Crystal; Symmetry; Method; Result; experiment
Fe1 La3 O6; No. 36; r2SCAN; "density 5.96 g/cm³; energy above competing phases 1 meV/atom; cohesive energy 6.59 eV/atom"; -
double perovskite Rb2AgSbCl6; -; r2SCAN; energy of formation -1.47 eV per atom; -
As2 Fe1 Li2 Mo1; No. 115; r2SCAN; computed band gap 0.00 eV; -
CsNaCdTe2; I-4m2; HSEsol; computed band gap 1.94 eV; -
Cs1 Na1 S1 Se1 Sn1; No. 62; HSE06; computed band gap 1.11 eV; -
KMn2FeS4; P2/c; r2SCAN; energy of formation -1.06 eV per atom; -
CsEuCl3; Pm-3m; r2SCAN; net moment 1.40 μB per atom; -
Al2 Li1 Rh1; No. 225; PBE; volume 13.7 Å³ per atom; volume 13.35 Å³/atom (diffraction)
ReMnSi; P-62m; r2SCAN; "largest atomic moment 3.37 μB; magnetisation 0.00 T; size of the spin polarisation at Fermi level 0.0 %; lead of parallel spins over the best other order -55 meV per magnetic atom"; -
PbTiO3; Fd-3m; HSE06; computed band gap 0.00 eV; -
C1 Mg1 N2; No. 166; r2SCAN, from the elastic constants; "longitudinal sound speed of a polycrystal 7.73 km/s; shear sound speed of a polycrystal 3.53 km/s; Debye temperature from the elastic constants 447 K"; -
Y3Bi4O8Cl5; P4mm; r2SCAN; volume 17.8 Å³ per atom; -